{"formula": "4H-SiC", "sg": "P63mc", "case": "+1.5% biaxial strain in the (0001) plane", "xc": "PET-OMat-S (machine-learned potential)", "remark": "without LO-TO splitting", "highest Γ-point phonon frequency [1/cm]": 883, "measured": "unstrained SiC (3-layer polytype, F-43m): highest zone-centre phonon = 795 cm⁻¹ (Raman)"}
{"formula": "Hg2SSe", "sg": "P3m1", "xc": "MACE-MPA-0 (machine-learned potential)", "bulk modulus [GPa]": 43}
{"formula": "ordered Ge0.75Si0.25O2", "sg": "C2/m, No. 12", "case": "-0.8% uniaxial strain along [001]", "xc": "DFT (PBEsol)", "volume per atom [Å³ per atom]": 9.1}
{"formula": "Rb3Mg2FeF9", "sg": "P63/mmc, No. 194", "xc": "PBE+U", "largest atomic spin magnetic moment [μB]": 3.790}
{"formula": "GeS2", "case": "2D sheet, +3% uniaxial strain in its plane, at right angles to a shortest lattice vector", "xc": "r2SCAN meta-GGA", "electron affinity [eV]": 4.41}
{"formula": "SbI3", "sg": "P63, No. 173", "xc": "DFT-LDA", "remark": "doubtful", "wavenumber of the lowest-lying optical phonon at the Brillouin zone centre (negative if imaginary) [1/cm]": 15.95}
{"formula": "Li4In2GaAs", "sg": "R-3m", "case": "+1.6% uniaxial strain along [11-20]", "xc": "DFT (PBEsol)", "volume per atom [Å³ per atom]": 17.3}
{"formula": "ordered Hf0.5Ti0.5O2", "sg": "Pmmm, No. 47", "case": "+6.75% shear strain between [100] and [001]", "xc": "DFT (PBEsol)", "hole conductivity effective mass (directional harmonic mean) [m_e]": 2.396, "elastic strain energy [meV atom⁻¹]": 16.55, "shear stress [GPa]": 6.887}
{"formula": "MgCl2", "case": "2D sheet", "xc": "WC", "calculated smallest direct gap [eV]": 6.024}
{"formula": "D023 TiAl3", "sg": "I4/mmm, No. 139", "xc": "PET-OMat-S (machine-learned potential)", "bulk modulus [GPa]": 100, "measured": "TiAl3 (tI8, I4/mmm): bulk modulus = 105.6 GPa (polycrystal, average of single-crystal constants)"}
{"formula": "PbGe5", "sg": "P21, No. 4", "case": "-2% biaxial strain in the (001) plane", "xc": "DFT (PBEsol)", "cell length a [Å]": 5.926, "unit-cell parameter b [Å]": 5.953, "c-axis length [Å]": 7.503, "density [g/cm³]": 7.157, "mean nearest-neighbour distance [Å]": 2.523, "shortest Pb–neighbor distance in the first coordination shell [Å]": 2.779}
{"formula": "IrPt3Al4", "sg": "Pm, No. 6", "xc": "DFT (PBE)", "DOS within ~0.2 eV of EF [states/eV per atom]": 0.349}
{"formula": "HfCl4", "sg": "P2/c", "case": "-3% uniaxial strain along [001]", "xc": "PET-MAD-S 1.6+D3(BJ) (machine-learned potential)", "volume per atom [Å³ per atom]": 26.9, "measured": "unstrained HfCl4 (P2/c): volume = 27.35 Å³/atom (diffraction)"}
{"formula": "Cd5Hg2SeTe6", "sg": "Imm2", "xc": "r2SCAN meta-GGA", "volume per atom [Å³ per atom]": 34.3}
{"formula": "ordered InGa0.5Al0.5O3", "sg": "R3, No. 146", "case": "at 5 GPa", "xc": "DFT (PBE)", "calculated band-gap energy [eV]": 2.15}
{"formula": "TiCo6Ge6", "sg": "P6/mmm", "case": "-3.6% biaxial strain in the (11-20) plane, other dimensions held", "xc": "CHGNet 0.3.0 (machine-learned potential)", "elastic strain energy [meV atom⁻¹]": 44.63, "mean biaxial stress (tension positive) [GPa]": -16.57}